How well do first-principles methods describe GdLu3S6 (P21/m)?

Volume
- calculated, r2SCAN meta-GGA: 22.2 Å³/atom
- calculated, GGA-PBE: 22.43 Å³/atom
- calculated, r²SCAN+rVV10: 21.91 Å³/atom
- experiment: 22.55 Å³/atom (diffraction)